First-principles data

compound	space group	system	measured	method	remark	result
NaLi2LaP2 (sodium lithium lanthanum phosphide)	P-3m1	(11-20) face, 4.3-Å-thick slab	-	hybrid DFT (HSE06)	-	IP 4.03 eV
ScBi3S6 (scandium bismuth sulfide)	P2_1/m	-	-	DFT (r2SCAN)	-	a-axis length 11.44 Å; unit cell dimension b 3.880 Å; unit cell dimension c 11.47 Å
GeBiSbTe4	-	free-standing 2D crystal	-	DFT (r2SCAN)	-	a-axis length 4.307 Å; unit cell dimension b 7.469 Å; thickness excluding van der Waals radii 10.96 Å
Ni-Ga compound NiGa5	I4/mcm	Pt at the Ni position (PtNi), 1 of 4 replaced	-	DFT (r2SCAN)	-	energy of substitution -0.86 eV
Ca-Pt-Pd-Ga compound Ca2PtPd3Ga4	P-4m2	neutral Ga-on-Pd antisite (GaPd) (4-fold site), calculated in a cell of 30 atoms	-	MVS	-	density of electronic states g(E) within roughly 0.4 eV on either side of the Fermi level 0.457 states/eV per atom
sodium yttrium chloride (Na3YCl6)	R-3	-	a = 6.973, c = 18.684 Å (diffraction structure refinement)	DFT-PBEsol	doubtful	unit cell dimension c 18.49 Å
Mo-Rh-Pt compound Mo2RhPt	P4/mmm	neutral B at an interstitial site (B_i), calculated in a cell of 32 atoms	-	r2SCAN-L	-	density of electronic states g(E) within roughly 0.4 eV on either side of the Fermi level 0.748 states/eV per atom
KPdH (potassium palladium hydride)	Cmcm	(100) face, 8.2-Å-thick slab	-	vdW-DF2	-	E_vac − E_CBM 3.30 eV
Li2NbVS4	Amm2	-	-	MACE-MPA-0 (machine-learned potential)	-	volume 15.6 A^3/atom
Sc2SbBi	Pbcm	(100) face, 8.3-Å-thick slab	-	optB88-vdW	-	work function 4.29 eV
4H-silicon carbide	P6_3mc	neutral Co at an interstitial site (Co_i), 72 atoms per supercell, pure elements as reference	-	N12	doubtful: it includes the strain energy of another functional's geometry	energy of formation 3.90 eV
pyrochlore indium germanate	-	Rh at the Ge position (RhGe), 1 of 8 replaced	undoped In2Ge2O7 (C2/m): band gap 4.43 eV	hybrid DFT (HSE06)	doubtful	calculated widest band gap in the vicinity of the Fermi level 1.620 eV
strontium metasilicate (SrSiO3)	R-3m	-	-	DFT (r2SCAN)	doubtful: two programs disagree under PBEsol	orientationally averaged effective hole mass (harmonic average) 1.380 mₑ
L12 TiPt3	-	Bi at the Pt position (BiPt), 1 of 24 replaced	-	DFT (r2SCAN)	-	energy of substitution 3.90 eV
Ca4InSb (calcium indium antimonide)	P4/mmm	(101) face, 4.3-Å-thick slab	-	MS-PBEl	-	E_vac − E_CBM 2.01 eV
Mo2AsS2	P2_1/m	(010) face, 6.3-Å-thick slab	-	DFT (r2SCAN)	-	γ_surf 1.25 J m-2
MgPb2I6 (magnesium lead iodide)	C2/m	free-standing 2D crystal, number of layers: 2	-	HISS+SOC	-	IP 6.69 eV
CsKAs3	Fmmm	-	-	PET-MAD-S 1.6 (machine-learned potential)	-	ΔH_f -0.57 eV/atom
Fe-Ni-Ga compound FeNi5Ga2	I4/mmm	(100) face, 7.3-Å-thick slab	-	DFT (r2SCAN)	-	density of electronic states g(E) within roughly 0.2 eV on either side of the Fermi level 0.677 states/eV per atom; spin polarisation of the electronic states near the Fermi level -48.88 %; largest local spin magnetic moment μ_spin 3.329 μB
Ni-Cu-Al compound NiCu2Al	I-4m2	(100) face, 7.2-Å-thick slab	-	hybrid DFT (HSE06)	doubtful: it includes the strain energy of another functional's geometry	γ_surf 1.69 J m-2
Si3Ge2Sn	Cm	-	-	BLYP	-	orientationally averaged effective hole mass (harmonic average) 0.124 mₑ
orthorhombic VIr	-	(100) face, 11.5-Å-thick slab	-	MS1	doubtful: it includes the strain energy of another functional's geometry	γ_surf 3.62 J m-2
CaGa4O7 (calcium gallium oxide)	C2/c	Rh at the Ga position (RhGa) (site 2 of 2), 1 of 8 replaced	-	GW (G0W0 from r2SCAN)	doubtful	calculated widest band gap in the vicinity of the Fermi level 2.626 eV
Ti-Rh-Co compound Ti4RhCo	P4/mmm	-	-	PBEsol+DMFT	-	maximum long-time d-shell magnetic moment in the paramagnetic phase 0.265 μB; maximum equal-time d-shell moment 1.647 μB